Computed values

With HSE06@PBE, we obtain for InAl2N3 (space group P3m1) (-3% uniaxial strain along [1-100]) a theoretical band gap of 1.47 eV.
With rev-vdW-DF2, we obtain for trigonal AlGa3N4 (space group P3m1) (-2.25% uniaxial strain along [0001]) a theoretical band gap of 2.21 eV. In the lab, Al0.25Ga0.75N (alloy) shows an optical gap of 4.2 eV (film, nanostructure, 10 K, approximate absorption edge, waveguide layer in GaN quantum dot heterostructure, photoluminescence excitation).
With DFT-PBEsol, we obtain for tetragonal WTiO5 (space group I4mm) a theoretical band gap of 0.68 eV.
With HSE06@PBE, we obtain for tetragonal ZrPbSe3 (space group P4mm) (on the lattice of PbZrS3) a theoretical band gap of 1.20 eV.
Calculations on monoclinic RbCsGe2Cl6 (space group Pm) (-0.8% uniaxial strain along [100]) with DFT-HSE06 yield a theoretical band gap of 4.65 eV.
Calculations on BAs (space group P-6m2) with HSE06@PBE yield a theoretical band gap of 0.90 eV. Measurements on BAs (cubic (zinc blende), F-43m) find a band gap of 1.82 eV (single crystal, 300 K, UV-visible absorption).
Calculations on monoclinic Mo3Ti3Hf2N8 (space group Pm) with DFT-PBE yield a theoretical band gap of 0.00 eV.
Calculations on trigonal Sn3TiS7Se (space group P3m1) (-4.5% uniaxial strain along [11-20], other dimensions held) with DFT-HSE06 yield a theoretical band gap of 0.30 eV.
With DFT-PBEsol, we obtain for HfS2 (space group P42/nmc) a theoretical band gap of 0.51 eV. In the lab, HfS2 (C6) shows a band gap of 1.96 eV (indirect).
Calculations on tetragonal PbLi2NAs (space group P4/mmm) (+1% biaxial strain in the (001) plane, other dimensions held) with optB88-vdW yield a theoretical band gap of 0.00 eV.
Calculations on a sheet of InSe (-0.75% biaxial strain in its plane) with DFT (LDA) yield a theoretical band gap of 1.34 eV.
With GW (G0W0@PBE), we obtain for monoclinic AlGaYN3 (space group Cm) (+3% uniaxial strain along [100]) a theoretical band gap of 3.51 eV.